DFT results

| formula | space group | case | expt. | method | remark | result |
|---|---|---|---|---|---|---|
| tetragonal Pb<sub>2</sub>BiVO<sub>6</sub> | P4/mmm | at 6 GPa | - | HSE06 | not the ground state | theoretical band gap 0.0 eV |
| rhombohedral GaIn<sub>4</sub>P<sub>4</sub>As | R3m | - | - | r2SCAN | - | harmonic average of the effective mass of holes over crystal directions 0.166 m_0 |
| cubic BZO | - | (110) plane strained biaxially by +0.8% | - | PET-OMAD-S (machine-learned potential) | - | elastic strain energy 1.740 meV/atom; average in-plane stress (tensile positive) 2.341 GPa |
| wurtzite zinc sulphide | - | - | volume 19.81 Å³/atom (diffraction) | LDA | - | volume 19 Å³ per atom |
| tetragonal ordered Hf<sub>0.4</sub>Zr<sub>0.6</sub>O<sub>2</sub> | I4/mmm | (001) plane strained biaxially by +2% | - | PBEsol | - | harmonic average of the effective mass of holes over crystal directions 0.697 m_0; elastic strain energy 15.76 meV/atom; average in-plane stress (tensile positive) 11.82 GPa |
| Sb<sub>3</sub>InSe<sub>2</sub>Te<sub>4</sub> | - | nanosheet, uniaxial strain of +1.5% in the sheet plane, transverse to the shortest primitive vector, no Poisson relaxation | - | HSE06@PBE | doubtful | electron affinity (EA) 4.3 eV |
| monoclinic Li<sub>3</sub>HgB<sub>4</sub>C<sub>4</sub> | P2/m | - | - | PBE+D3(BJ) | - | theoretical band gap 0.0 eV |
| orthorhombic ordered Hf<sub>0.75</sub>Ti<sub>0.25</sub>O<sub>2</sub> | C222 | +2% (001) biaxial strain, out-of-plane dimension fixed | - | PBE | - | theoretical lowest direct bandgap 2.918 eV |
| rhombohedral SbGaSe<sub>2</sub>Te | R3m | - | - | PET-MAD-S 1.6+D3(BJ) (machine-learned potential) | - | E<sub>form</sub> -0.3 eV/atom |
| anatase titania | I4<sub>1</sub>/amd | -2.25% [001] uniaxial strain | unstrained TiO2 (anatase, I41/amd): smallest direct gap 3.98 eV (experiment quoted from earlier work) | r2SCAN | - | theoretical lowest direct bandgap 2.847 eV |
| WTiTe<sub>4</sub> | - | nanosheet | - | r2SCAN+rVV10 | - | theoretical band gap 0.0 eV |
| CsCl-type NiMn | - | (001) plane strained biaxially by +2% | - | r2SCAN | doubtful | elastic strain energy 4.736 meV/atom |
| rhombohedral BaTiO3 | R3m | +1.6% biaxial strain in the (10-10) plane, other dimensions held | BaTiO3 (P4mm): electron mass 6.5 m_e (n-type) | SCAN | - | electron band mass 2.30 m_0 |
| AlPO4 | P21 | +3% biaxial strain in the (010) plane | - | PBE | - | longest Al bond length in the first coordination shell 1.759 angstrom; out-of-plane strain ε<sub>⊥</sub> for the (010) orientation 0.043 % |
| trigonal HfSn<sub>3</sub>S<sub>7</sub>Se | P3m1 | - | - | PBE+D3(BJ) | - | lattice parameter a 3.670 angstrom; c lattice constant 23.33 angstrom; mass density 5.115 g/cm³; mean nearest-neighbour (NN) spacing 2.584 angstrom; shortest Sn–X distance (X in the first shell) 2.582 angstrom; longest Sn bond length in the first coordination shell 2.681 angstrom |
| Y2Ga3N5 | I4/mmm | - | - | PBEsol | - | min. optical phonon freq. at Γ (imag. as negative) -291.8 cm-1 |
| ordered ReS0.5Se1.5 | P-3m1, no. 164 | - | - | r2SCAN+D3(BJ) | doubtful: it relaxed to a cell whose proportions differ from the given one's by over 8% | theoretical band gap 0.0 eV |
| rhombohedral antimony(III) telluride | R-3m | (0001) plane strained biaxially by +1.5% | unstrained Sb2Te3 (R-3m): a = 4.264, c = 30.458 Å; unstrained Sb2Te3 (trigonal, R-3m): density 6.47 g/cm³ | PBE+D3(BJ) | - | lattice parameter a 4.338 angstrom; c lattice constant 29.34 angstrom; mass density 6.524 g/cm³; mean nearest-neighbour (NN) spacing 3.050 angstrom; shortest Sb–X distance (X in the first shell) 3.021 angstrom; longest Sb bond length in the first coordination shell 3.163 angstrom |
| rhombohedral Li<sub>2</sub>HfWO<sub>6</sub> | R3 | - | - | PBE | without LO-TO splitting | ω<sub>max</sub>(Γ) 873 cm-1 |
| NbSi5C3Ge3 | P3m1 | - | - | WC | - | density of states within about 0.4 eV of the Fermi energy 0.290 states/eV per atom |
| TlSe-type thallium indium ditelluride | I4/mcm | (110) plane strained biaxially by -1% | - | LDA | - | out-of-plane strain ε<sub>⊥</sub> for the (110) orientation 0.704 % |
| Ge2CO6 | C222 | - | - | r2SCAN+D3(BJ)-ATM | - | volume 13 Å³ per atom |
| Hf3TeSSe4 | Cm | - | - | vdW-DF-cx | doubtful: the gap is so narrow that the bands may be inverted | electron band mass 0.43 m_0 |
| MoNiSiGe | Pmm2 | - | - | PET-OMat-S (machine-learned potential) | - | E<sub>form</sub> -0.1 eV/atom |
| rhombohedral ordered Zr<sub>0.5</sub>Ti<sub>0.5</sub>N | R-3m | - | - | r2SCAN | - | density of states within about 0.2 eV of the Fermi energy 0.394 states/eV per atom; average band velocity magnitude at E<sub>F</sub> 6.788 10⁵ m/s |
| defect chalcopyrite HgGa2Se4 | I-4 | -1.5% uniaxial strain along [001] | unstrained HgGa2Se4 (defect chalcopyrite, I-4): a = 5.715, c = 10.78 Å (298 K), density 6.18 g/cm³ | PBEsol | - | lattice parameter a 5.763 angstrom; c lattice constant 10.65 angstrom; mass density 6.159 g/cm³; mean nearest-neighbour (NN) spacing 2.456 angstrom; shortest Ga–X distance (X in the first shell) 2.422 angstrom; longest Ga bond length in the first coordination shell 2.427 angstrom |
| tetragonal PbGe<sub>3</sub> | P-4m2 | - | - | LDA | - | E<sub>form</sub> 0.1 eV/atom |
| tetragonal Tl<sub>2</sub>SbBi | P-4m2 | - | - | rev-vdW-DF2 | - | density of states within about 0.2 eV of the Fermi energy 0.224 states/eV per atom; average band velocity magnitude at E<sub>F</sub> 5.588 10⁵ m/s |
| orthorhombic ordered Mg<sub>0.4</sub>Hg<sub>0.6</sub>Te | Imm2 | sheared by +1.5% between the [100] and [010] axes | - | LDA | - | electron band mass 0.03 m_0 |
| monoclinic hafnia | - | - | - | GLLB-SC | doubtful | harmonic average of the effective mass of holes over crystal directions 3.584 m_0 |
| tetragonal strontium aluminum tantalate | I4/m | - | - | HSE06@PBE | - | theoretical band gap 5.5 eV |
| tetragonal ScBiFe<sub>2</sub>O<sub>6</sub> | P4/mmm | - | - | PBEsol | - | net spin moment 0.5 μB per atom |